DFT results

compound, symmetry, system, functional, atomic volume [Å3/atom], experiment
cubic PbZrO3, Pm-3m, -, DFT-PBE, 14.8, "PbZrO3 (Pbam): volume = 14.27 Å³/atom (100 K, diffraction)"
GeSc₂Se₂Te₂, P1, -, PET-OMat-S (machine-learned potential), 27.1, -
cubic ZrC, -, -, DFT (LDA), 12.4, "volume = 12.98 Å³/atom (298 K, diffraction)"
YAu₂, I4/mmm, -, DFT-PBE, 21.3, -
anhydrite II (CaSO₄), -, +1% biaxial strain in the (100) plane, DFT-PBEsol, 12.8, unstrained CaSO4 (Cmcm): volume = 12.71 Å³/atom (diffraction)
Ga4TeSe2S, R3m, -, PET-MAD-S 1.6+D3(BJ) (machine-learned potential), 24.9, -
Ge₂N₂O, Imm2, -, DFT (LDA), 13.6, Ge2N2O (Cmc21): volume = 13.68 Å³/atom (diffraction)
ordered Hf₀.₅Ti₀.₅N, P-6m2, -, SevenNet-0 (machine-learned potential), 10.7, -
HfW2MoN4, P-3m1, +2.4% biaxial strain in the (11-20) plane, DFT-PBEsol, 10.6, -
Ge2SbGaTe5, P3m1, -, DFT (LDA), 26.7, -
lithium niobite (LiNbO₂), -, at 1.5 GPa, DFT (LDA), 9.1, LiNbO2 (P63/mmc) at ambient pressure: volume = 9.66 Å³/atom (diffraction)
NiO, P4/nmm, -, rev-vdW-DF2, 10.4, NiO (Fm-3m): volume = 9.11 Å³/atom (diffraction)
A15 Nb3Pt, Pm-3n, -, DFT-PBEsol, 16.8, volume = 17.13 Å³/atom (diffraction)
BiIn₃O₆, R3, +1% biaxial strain in the (11-20) plane, DFT-PBEsol, 13.7, -
Hf₂ZrSnSe₈, R3m, -, DFT-PBE, 24.9, -
CdVSb₂, R3m, -, DFT-PBEsol, 26.3, -
TiV₃O₈, P2/m, -, DFT-PBEsol, 9.9, -
InAlNSb, R3m, -, PET-OMat-S (machine-learned potential), 22.2, -
ordered GeS₀.₂₅Se₀.₇₅, Pmm2, -, rev-vdW-DF2, 22.3, -
CaTiO₃, R-3, -, PET-OMAD-S (machine-learned potential), 11.9, "CaTiO3 (Pnma): volume = 11.18 Å³/atom (298 K, diffraction)"
GaAlP2, R3m, -, PET-OMat-S (machine-learned potential), 20.9, -
MgS, P6₃mc, -, PET-MAD-S 1.6+D3(BJ) (machine-learned potential), 22.4, MgS (Fm-3m): volume = 17.61 Å³/atom (diffraction)
Co₂Ag₃Cu₁₁, P3m1, -1.6% uniaxial strain along [0001], DFT (LDA), 11.9, -
B₂PAs, Pm, -, GFN1-xTB (tight binding), 12.5, -
Pb₃S₂Se, P-3m1, -, SevenNet-0 (machine-learned potential), 28.1, -
TaWN₂, P3m1, -2% uniaxial strain along [0001], PET-OMat-S (machine-learned potential), 12.5, -
9R Li, R-3m, +1% uniaxial strain along [0001], BLYP, 19.7, "unstrained Li (R-3m): volume = 21.06 Å³/atom (20 K, diffraction)"
chalcopyrite CuAlS₂, -, -2% uniaxial strain along [001], PET-OMat-S+D3(BJ) (machine-learned potential), 18.0, unstrained CuAlS2 (I-42d): volume = 18.38 Å³/atom (diffraction)
Na2Pb2Cl3I3, P-4m2, -, DFT (LDA), 38.5, -
HfNb₂N₃, P2/m, -, DFT (r2SCAN), 11.0, -
LaEuP₂O₈, I-4m2, -, PET-OMat-S (machine-learned potential), 13.7, -
NbTiReWS₈, Pmm2, -, PBE+D3(BJ), 17.6, -